{"compound": "zinc-blende BeS", "system": "uniaxial [111] strain of +3%, laterally clamped", "method": "GW (G0W0@PBE)", "computed lowest direct band-gap energy E_dir [eV]": 6.739}
{"compound": "ordered Hg₀.₅Zn₀.₅S", "space_group": "R3m", "method": "HSE06@PBE", "computed lowest direct band-gap energy E_dir [eV]": 1.423}
{"compound": "wurtzite BP", "space_group": "P6₃mc", "method": "WC", "computed lowest direct band-gap energy E_dir [eV]": 2.734, "experiment": "BP (F-43m): smallest direct gap = 4.25 eV (film, photo- and electroreflectance)"}
{"compound": "KO3Br", "space_group": "R3m", "method": "PBE", "computed lowest direct band-gap energy E_dir [eV]": 3.640}
{"compound": "zinc-blende GaP", "method": "GW (G0W0@PBEsol)", "computed lowest direct band-gap energy E_dir [eV]": 2.747, "experiment": "smallest direct gap = 2.8 eV"}
{"compound": "zinc-blende ZnSe", "space_group": "F-43m", "system": "+1% biaxial strain in the (001) plane", "method": "PBE", "computed lowest direct band-gap energy E_dir [eV]": 1.053, "experiment": "unstrained ZnSe (F-43m): band gap = 2.7 eV (bulk)"}
{"compound": "zinc-blende ZnS", "space_group": "F-43m", "system": "-2.4% uniaxial strain along [111], other dimensions held", "method": "GW (G0W0@PBEsol)", "computed lowest direct band-gap energy E_dir [eV]": 3.383, "experiment": "unstrained ZnS (F-43m): band gap = 3.7 eV (295 K, optical transmission)"}
{"compound": "rock-salt MgSe", "space_group": "Fm-3m", "system": "P = 4.5 GPa", "method": "r2SCAN", "computed lowest direct band-gap energy E_dir [eV]": 3.893, "experiment": "MgSe (zinc blende, F-43m) at ambient pressure: band gap = 4.05 eV (300 K)"}
{"compound": "B1 LiCl", "system": "biaxially strained by -1.5% in the (110) plane", "method": "r2SCAN", "computed lowest direct band-gap energy E_dir [eV]": 7.502, "experiment": "unstrained LiCl (NaCl structure, Fm-3m): band gap = 9.5 eV (approximate value)"}
{"compound": "zinc-blende SiC", "system": "P = 2 GPa", "method": "rev-vdW-DF2", "computed lowest direct band-gap energy E_dir [eV]": 4.763, "experiment": "SiC (3C, F-43m) at ambient pressure: smallest direct gap = 6.0 eV (298 K)"}
{"compound": "cubic BAs", "system": "under uniaxial strain of +2.4% in the [111] direction", "method": "GW (G0W0@PBE)", "computed lowest direct band-gap energy E_dir [eV]": 3.651, "experiment": "unstrained BAs (F-43m): smallest direct gap = 4.12 eV (298 K, ellipsometry)"}
{"compound": "K₂NaRhF₆", "space_group": "Fm-3m", "method": "HSE06", "computed lowest direct band-gap energy E_dir [eV]": 4.549}